Calculated properties

According to PET-OMat-S (machine-learned potential), 3R-CuAlO₂ has an elastic stiffness constant C44 of 32.89 GPa, a VRH Poisson's ratio of 0.305, a longitudinal wave velocity of the polycrystalline aggregate of 7.286 km s⁻¹, a polycrystalline shear wave velocity of 3.861 km s⁻¹ and a Debye temperature derived from elastic moduli of 592.4 K.
At the DFT (PBEsol) level, SiSn (P6̄m2, hexagonal) (+1.5% (0001) biaxial strain) shows an elastic stiffness constant C44 of 27.68 GPa, an E(ε) − E(0) of 4.939 meV/atom, a mean in-plane stress (negative in compression) of 1.987 GPa, a VRH Poisson's ratio of 0.238, a longitudinal wave velocity of the polycrystalline aggregate of 4.785 km s⁻¹ and a polycrystalline shear wave velocity of 2.807 km s⁻¹.
According to PET-MAD-S 1.6 (machine-learned potential), Hf₂VN₃ (P3̄m1, trigonal) has an elastic stiffness constant C44 of 182.1 GPa, a VRH Poisson's ratio of 0.261, a longitudinal wave velocity of the polycrystalline aggregate of 6.109 km s⁻¹, a polycrystalline shear wave velocity of 3.476 km s⁻¹ and a Debye temperature derived from elastic moduli of 522.5 K.
At the DFT (PBEsol) level, ScAu₂Al (Fm3̄m, cubic) shows an elastic stiffness constant C44 of 37.31 GPa, a VRH Poisson's ratio of 0.408, a longitudinal wave velocity of the polycrystalline aggregate of 3.846 km s⁻¹, a polycrystalline shear wave velocity of 1.514 km s⁻¹ and a Debye temperature derived from elastic moduli of 197.8 K.
According to PBE+D3(BJ), CaZn₃O₄ (P4̄3m, cubic) has an elastic stiffness constant C44 of 27.57 GPa, a VRH Poisson's ratio of 0.416, a longitudinal wave velocity of the polycrystalline aggregate of 5.278 km s⁻¹, a polycrystalline shear wave velocity of 1.999 km s⁻¹ and a Debye temperature derived from elastic moduli of 285.7 K.
At the DFT (PBEsol) level, Cu₂AgSn (P6̄m2, hexagonal) shows an elastic stiffness constant C44 of 26.23 GPa, an isotropically averaged Drude plasma energy of 8.151 eV, a basal-plane Drude plasma energy ħω_p of 8.253 eV, a c-axis Drude plasma frequency of 7.944 eV, a ⟨ρλ⟩ (orientational average) of 7.801 10⁻¹⁶ Ω m² and a ρ0λ within the basal plane of 7.850 10⁻¹⁶ Ω m².
At the PET-OMAD-S (machine-learned potential) level, CdI2-type PdTe₂ shows an elastic stiffness constant C44 of 30.62 GPa, a VRH Poisson's ratio of 0.336, a longitudinal wave velocity of the polycrystalline aggregate of 3.663 km s⁻¹, a polycrystalline shear wave velocity of 1.822 km s⁻¹ and a Debye temperature derived from elastic moduli of 211.8 K. Measurements on PdTe2 (P-3m1) find a Debye temperature of 212 K (layered transition metal dichalcogenide, single crystal, calorimetric, relaxation calorimetry).
According to PET-MAD-S 1.6 (machine-learned potential), SrMgSi (P6̄m2, hexagonal) has an elastic stiffness constant C44 of 21.82 GPa, a VRH Poisson's ratio of 0.219, a longitudinal wave velocity of the polycrystalline aggregate of 5.079 km s⁻¹, a polycrystalline shear wave velocity of 3.047 km s⁻¹ and a Debye temperature derived from elastic moduli of 330.7 K.
According to PET-OMAD-S (machine-learned potential), MgCdS₂ (R3m, rhombohedral) has an elastic stiffness constant C44 of 14.79 GPa, a VRH Poisson's ratio of 0.367, a longitudinal wave velocity of the polycrystalline aggregate of 4.774 km s⁻¹, a polycrystalline shear wave velocity of 2.189 km s⁻¹ and a Debye temperature derived from elastic moduli of 255.9 K.
According to SevenNet-l3i5 (machine-learned potential), CaGaC (P4/nmm, tetragonal) (remark: doubtful: the cell is unstable against strain in DFT) has an elastic stiffness constant C44 of 24.66 GPa, a VRH Poisson's ratio of 0.316, a longitudinal wave velocity of the polycrystalline aggregate of 4.995 km s⁻¹, a polycrystalline shear wave velocity of 2.591 km s⁻¹ and a Debye temperature derived from elastic moduli of 328.7 K.
At the DFT (PBEsol) level, B2 YIn shows an elastic stiffness constant C44 of 50.49 GPa and a VRH Poisson's ratio of 0.338.
According to DFT (PBEsol), TaWMoRh (F4̄3m, cubic) has an elastic stiffness constant C44 of 116.0 GPa, a VRH Poisson's ratio of 0.363, a longitudinal wave velocity of the polycrystalline aggregate of 5.053 km s⁻¹, a polycrystalline shear wave velocity of 2.344 km s⁻¹ and a Debye temperature derived from elastic moduli of 315.0 K.
At the PET-OMat-S (machine-learned potential) level, PtSnO2 (R-3m) shows an elastic stiffness constant C44 of 17.02 GPa, a VRH Poisson's ratio of 0.413, a longitudinal wave velocity of the polycrystalline aggregate of 3.813 km s⁻¹, a polycrystalline shear wave velocity of 1.468 km s⁻¹ and a Debye temperature derived from elastic moduli of 200.3 K.
According to PET-OMAD-S (machine-learned potential), Ca₂PI (R3̄m, rhombohedral) has an elastic stiffness constant C44 of 19.06 GPa, a VRH Poisson's ratio of 0.240, a longitudinal wave velocity of the polycrystalline aggregate of 4.233 km s⁻¹, a polycrystalline shear wave velocity of 2.475 km s⁻¹ and a Debye temperature derived from elastic moduli of 267.4 K.
At the DFT (PBEsol) level, rock-salt NaBr shows an elastic stiffness constant C44 of 9.17 GPa, a VRH Poisson's ratio of 0.265, a longitudinal wave velocity of the polycrystalline aggregate of 3.414 km s⁻¹, a polycrystalline shear wave velocity of 1.932 km s⁻¹ and a Debye temperature derived from elastic moduli of 216.3 K. In experiments on it, the C44 is 10.15 GPa (NaCl type, single crystal, 298 K, adiabatic), the Poisson's ratio is 0.25 (polycrystal, 298 K), the longitudinal speed of sound is 3.33 km/s (rock salt, 300 K, Hill average of single-crystal elastic constants, ultrasonic pulse), the transverse speed of sound is 1.89 km/s (at 298 K) and the Debye temperature is 224 K (NaCl structure, from elastic constants, near 0 K).
According to SevenNet-0 (machine-learned potential), HfWC (P3m1, trigonal) has an elastic stiffness constant C44 of 68.14 GPa, a VRH Poisson's ratio of 0.362, a longitudinal wave velocity of the polycrystalline aggregate of 4.922 km s⁻¹, a polycrystalline shear wave velocity of 2.289 km s⁻¹ and a Debye temperature derived from elastic moduli of 315.8 K.
According to DFT (PBEsol), fluorite-type AuGa₂ has an elastic stiffness constant C44 of 26.04 GPa, an isotropically averaged Drude plasma energy of 7.635 eV, a ⟨ρλ⟩ (orientational average) of 10.25 10⁻¹⁶ Ω m², a VRH Poisson's ratio of 0.399, a longitudinal wave velocity of the polycrystalline aggregate of 3.356 km s⁻¹ and a polycrystalline shear wave velocity of 1.374 km s⁻¹.
At the DFT-LDA level, L12 YPd3 (Pm-3m) shows an elastic stiffness constant C44 of 85.32 GPa, a VRH Poisson's ratio of 0.321, a longitudinal wave velocity of the polycrystalline aggregate of 4.890 km s⁻¹, a polycrystalline shear wave velocity of 2.511 km s⁻¹ and a Debye temperature derived from elastic moduli of 331.0 K. As measured, it has a Debye temperature of 312 K (polycrystal, calorimetric, low-temperature specific heat).
At the GFN1-xTB (tight binding) level, In₂PAs (R3̄m, rhombohedral) shows an elastic stiffness constant C44 of 95.60 GPa, a VRH Poisson's ratio of 0.313, a longitudinal wave velocity of the polycrystalline aggregate of 4.599 km s⁻¹, a polycrystalline shear wave velocity of 2.398 km s⁻¹ and a Debye temperature derived from elastic moduli of 296.1 K.
According to DFT (PBEsol), In3GaN4 (P-4m2) has an elastic stiffness constant C44 of 88.78 GPa, a VRH Poisson's ratio of 0.315, a Vickers hardness (empirical model) of 9.242 GPa, a longitudinal wave velocity of the polycrystalline aggregate of 5.784 km s⁻¹, a polycrystalline shear wave velocity of 3.004 km s⁻¹ and a Debye temperature derived from elastic moduli of 411.5 K.
According to r2SCAN meta-GGA, B2 MgAg (Pm3̄m, cubic) has an elastic stiffness constant C44 of 54.43 GPa, an isotropically averaged Drude plasma energy of 8.605 eV, a ⟨ρλ⟩ (orientational average) of 9.320 10⁻¹⁶ Ω m², a VRH Poisson's ratio of 0.307, a longitudinal wave velocity of the polycrystalline aggregate of 4.287 km s⁻¹ and a polycrystalline shear wave velocity of 2.262 km s⁻¹. Experimentally, it has a C44 of 47.55 GPa (single crystal, 300 K, ultrasonic pulse-echo).
At the DFT (PBEsol) level, B2 CaHg shows an elastic stiffness constant C44 of 31.22 GPa, a VRH Poisson's ratio of 0.265, a longitudinal wave velocity of the polycrystalline aggregate of 3.094 km s⁻¹, a polycrystalline shear wave velocity of 1.749 km s⁻¹ and a Debye temperature derived from elastic moduli of 196.3 K.
According to DFT (PBEsol), c-BP (external pressure of 20 GPa) has an elastic stiffness constant C44 of 220.0 GPa, a VRH Poisson's ratio of 0.194, a longitudinal wave velocity of the polycrystalline aggregate of 12.12 km s⁻¹, a polycrystalline shear wave velocity of 7.465 km s⁻¹ and a Debye temperature derived from elastic moduli of 1121 K. In the lab, BP (F-43m) at ambient pressure shows a Poisson's ratio of 0.19 and a Debye temperature of 985 K. In the lab, BP (zincblende, F-43m) at ambient pressure shows a C44 of 160 GPa (298 K, Brillouin scattering).
According to DFT (PBEsol), Li₂AgGe (F4̄3m, cubic) has an elastic stiffness constant C44 of 61.03 GPa and a VRH Poisson's ratio of 0.269.
At the DFT-LDA level, rock-salt SrS (Fm3̄m, cubic) shows an elastic stiffness constant C44 of 26.67 GPa, a VRH Poisson's ratio of 0.239, a longitudinal wave velocity of the polycrystalline aggregate of 5.295 km s⁻¹, a polycrystalline shear wave velocity of 3.102 km s⁻¹ and a Debye temperature derived from elastic moduli of 346.2 K.
At the MACE-MPA-0 (machine-learned potential) level, Nb₂MoCN₂ (P6̄m2, hexagonal) shows an elastic stiffness constant C44 of 68.52 GPa, a VRH Poisson's ratio of 0.353, a longitudinal wave velocity of the polycrystalline aggregate of 7.541 km s⁻¹, a polycrystalline shear wave velocity of 3.593 km s⁻¹ and a Debye temperature derived from elastic moduli of 543.2 K.
According to PET-OMAD-S (machine-learned potential), Pd2CuIn (P-6m2) has an elastic stiffness constant C44 of 50.79 GPa, a VRH Poisson's ratio of 0.390, a longitudinal wave velocity of the polycrystalline aggregate of 4.071 km s⁻¹, a polycrystalline shear wave velocity of 1.729 km s⁻¹ and a Debye temperature derived from elastic moduli of 232.8 K.
At the DFT (PBE) level, CsCl-type CsBr (Pm-3m) (at 4 GPa) shows an elastic stiffness constant C44 of 16.88 GPa, a VRH Poisson's ratio of 0.288, a longitudinal wave velocity of the polycrystalline aggregate of 3.139 km s⁻¹, a polycrystalline shear wave velocity of 1.712 km s⁻¹ and a Debye temperature derived from elastic moduli of 174.4 K. Experimentally, CsBr (CsCl structure, Pm-3m) at ambient pressure has a Poisson's ratio of 0.266 (293 K, Hill average of single-crystal constants, ultrasonic pulse). Experimentally, CsBr (CsCl type, Pm-3m) at ambient pressure has a longitudinal speed of sound of 2.491 km/s (single crystal, 286 K, Hill average of single-crystal constants, ultrasonic pulse), a transverse speed of sound of 1.408 km/s (single crystal, 298 K, Hill average of single-crystal constants, ultrasonic pulse) and a Debye temperature of 118 K (298 K, diffraction, X-ray Debye-Waller factors). Experimentally, CsBr (Pm-3m) at ambient pressure has a C44 of 7.521 GPa (300 K).
According to PET-OMAD-S (machine-learned potential), delafossite CuGaO₂ (external pressure of 5 GPa) has an elastic stiffness constant C44 of 20.54 GPa, a VRH Poisson's ratio of 0.363, a longitudinal wave velocity of the polycrystalline aggregate of 6.322 km s⁻¹, a polycrystalline shear wave velocity of 2.933 km s⁻¹ and a Debye temperature derived from elastic moduli of 448.0 K.
At the EAM (force field) level, PtAlCu₂ (I4̄m2, tetragonal) shows an elastic stiffness constant C44 of 60.89 GPa, a VRH Poisson's ratio of 0.370, a longitudinal wave velocity of the polycrystalline aggregate of 3.999 km s⁻¹, a polycrystalline shear wave velocity of 1.816 km s⁻¹ and a Debye temperature derived from elastic moduli of 258.3 K.
According to PET-OMAD-S (machine-learned potential), AgGaTe₂ (I4̄2d, tetragonal) has an elastic stiffness constant C44 of 23.38 GPa, a VRH Poisson's ratio of 0.332, a longitudinal wave velocity of the polycrystalline aggregate of 3.397 km s⁻¹, a polycrystalline shear wave velocity of 1.703 km s⁻¹ and a Debye temperature derived from elastic moduli of 183.0 K. When it is measured, the longitudinal speed of sound is 2.99 km/s and the Debye temperature is 212 K (chalcopyrite).
At the DFT-LDA level, HgZnSe2 (P3m1) shows an elastic stiffness constant C44 of 17.87 GPa, a VRH Poisson's ratio of 0.353, a longitudinal wave velocity of the polycrystalline aggregate of 3.516 km s⁻¹, a polycrystalline shear wave velocity of 1.674 km s⁻¹ and a Debye temperature derived from elastic moduli of 192.8 K.